Calculated properties

Co4CuNi3 (#47) by PET-OMat-S (machine-learned potential) -> bulk modulus 189 GPa
IrMoPtW (#25), -1% [001] uniaxial strain by r2SCAN -> atomic volume 14.9 Å³ per atom
ordered CdS0.5Te0.5 (#156) by SCAN -> calculated E_gap 0.36 eV
NiGe2 (Cmce), +1% biaxial strain in the (001) plane by PBEsol -> electronic DOS in a window of about ±0.4 eV centered on the Fermi energy 0.376 states/eV per atom, direction-averaged in-plane stress σ_ip (positive for tension) 2.457 GPa
Cd2Sn (#194), under an applied pressure of 6 GPa by r2SCAN -> atomic volume 22.3 Å³ per atom
ordered Cd0.5Hg0.5O (#123), (001) plane strained biaxially by +2.4%, remaining dimensions unchanged by PBE -> mean NN distance 2.415 Å, min. O–1NN distance 2.415 Å, largest O–ligand distance in the first coordination shell 2.488 Å
B3GaN3Sb (#25) by PBE+D3(BJ) -> atomic volume 18.2 Å³ per atom
HfNbO4 (P-4m2), -0.75% uniaxial strain along [100] by PET-OMat-S (machine-learned potential) -> atomic volume 11.1 Å³ per atom
ideal beta-cristobalite O2Si by non-SCC DFTB (tight binding) -> atomic volume 16.2 Å³ per atom; vs observed: volume 15.04 Å³/atom (diffraction)
CN2NbZr2 (#107) by PBEsol -> atomic volume 11.6 Å³ per atom
Mo3RuPt2Si3 (P3m1) by PET-OMat-S (machine-learned potential) -> E_form -0.12 eV/atom
CoNiW2 (#123) by PBE (remark: not the ground state; without LO-TO splitting) -> top zone-centre optical mode 217 cm⁻¹
Sn2GeSiO8 (I-4) by rigid-ion Morse (force field) (remark: without LO-TO splitting) -> top zone-centre optical mode 884 cm⁻¹
SiTeZr (#129), ε_biax = +1% in the (100) plane by PBE+D3(BJ) -> lowest zone-center optical phonon frequency (negative if imaginary) 87.76 cm⁻¹
IMgN3Zr2 (#123) by BLYP -> E_form -1.43 eV/atom
CGe2Si5 (#25) by PBEsol -> atomic volume 18.0 Å³ per atom
PbSeO3 (P21/m), +1.6% biaxial strain in the (001) plane, other dimensions held by rVV10 -> lowest zone-center optical phonon frequency (negative if imaginary) 46.63 cm⁻¹
Zr12MnCoTe4 (P-62m) by SevenNet-0 (machine-learned potential) -> modulus of rigidity (Hill average) 28.69 GPa, polycrystalline Young's modulus (Hill) 78.49 GPa, elastic modulus C11 136.3 GPa, elastic modulus C12 90.69 GPa, elastic modulus C13 76.68 GPa, elastic modulus C33 132.1 GPa
MgZnSbI (P3m1), on the lattice of MgZnAsI by r²SCAN+D3(BJ) -> calculated E_gap 0.00 eV
GeO6Si2 (#5) by HSE06@PBE -> calculated E_gap 6.49 eV
CsKCl2 (R-3m), +1% biaxial strain in the (0001) plane, other dimensions held by PBEsol -> mean NN distance 3.255 Å, min. K–1NN distance 3.198 Å, largest K–ligand distance in the first coordination shell 3.198 Å
NbO2 (#61), ε_biax = +1% in the (001) plane by MACE-MPA-0 (machine-learned potential) -> energy relative to the unstrained structure 2.094 meV atom⁻¹, direction-averaged in-plane stress σ_ip (positive for tension) 3.071 GPa
ordered Ga0.5Al0.5P (#46) by PBEsol -> energy relative to the ordered P-4m2 structure -0.397 meV atom⁻¹
B-type O3Y2 by PBEsol -> atomic volume 13.5 Å³ per atom; vs observed: O3Y2 (Ia-3): volume 14.91 Å³/atom (diffraction)
AlGaMgO4 (#74), ε_biax = +3% in the (001) plane by AM05 -> electron effective mass 0.31 m_e
MoSSe (#164), +3% [0001] uniaxial strain by GFN1-xTB (tight binding) (remark: doubtful: it relaxed to a cell whose proportions differ from the given one's by over 8%) -> calculated min. direct gap 1.294 eV
CoPt2Si4Zr (#6) by LAK -> electronic DOS in a window of about ±0.2 eV centered on the Fermi energy 0.307 states/eV per atom
NbO5Ta (#71), under an applied pressure of 4.5 GPa by PBE -> largest O–ligand distance in the first coordination shell 2.190 Å, (V − V_0)/V_0 -2.063 %
AlBN3Y (#156) by r2SCAN -> atomic volume 11.3 Å³ per atom
AlGaO3 (#148), under an applied pressure of 4.5 GPa by PBEsol -> calculated E_gap 4.24 eV; vs observed: AlGaO3 (alloy, R-3c): band gap 6.45 eV (film, XPS energy-loss onset)
TaMoS2Se2 (P-6m2) by PBE+D3(BJ) -> electronic DOS in a window of about ±0.2 eV centered on the Fermi energy 0.449 states/eV per atom, modulus of rigidity (Hill average) 35.48 GPa, polycrystalline Young's modulus (Hill) 87.95 GPa, elastic modulus C11 192.4 GPa, elastic modulus C12 50.00 GPa, elastic modulus C13 10.80 GPa
ordered Hf0.25Ti0.75O2 (#3), ε_biax = +1% in the (001) plane by PBEsol (remark: doubtful) -> electron effective mass 3.26 m_e